First-principles data

* hexagonal Ba1 Bi1 Li1 [P-6m2]: SevenNet-0 (machine-learned potential) volume 34.3 Å³ per atom
* Sc3AlN4 [Pm-3m]: PET-MAD-S 1.6 (machine-learned potential) volume 10.7 Å³ per atom
* cubic lanthanum monoxide [Fm-3m]: MACE-MPA-0 (machine-learned potential) volume 16.6 Å³ per atom
* Pb4SnSeTe4 [R3m]: PET-OMAD-S (machine-learned potential) volume 31.9 Å³ per atom
* RuCuAl [F-43m]: PET-OMAD-S (machine-learned potential) volume 14.7 Å³ per atom
* Cs2MoTlF6 [Fm-3m]: r²SCAN volume 20.8 Å³ per atom; vs experiment: volume = 20.72 Å³/atom (diffraction)
* Co3Ni2Si10 [Immm]: MACE-MPA-0 (machine-learned potential) volume 13.1 Å³ per atom
* trigonal germanium diselenide [P-3m1]: rev-vdW-DF2 volume 23.0 Å³ per atom